DFT results

- Ni: PW91 second-order elastic constant C12 159.2 GPa, second-order elastic constant C44 123.8 GPa, largest atomic spin magnetic moment 0.619 μ_B; vs expt.: C12 = 147 GPa (single crystal, bulk value, ultrasonic), C44 = 125 GPa (cubic, single crystal, 298 K), ordered moment = 0.6 μB (for Ni, reduced to saturation at 0 K)
- Fe (Im-3m), started as Fmmm: DFT (LDA) second-order elastic constant C12 195.8 GPa, second-order elastic constant C44 150.6 GPa, largest atomic spin magnetic moment 1.926 μ_B, ΔE vs. BCC -1.75 meV atom⁻¹; vs expt.: C12 = 134.7 GPa (bcc, single crystal, 298 K), C44 = 112 GPa (bcc, extrapolated to 0 K), ordered moment = 2.18 μB (for Fe, net of 3d and 4s parts, neutron diffraction)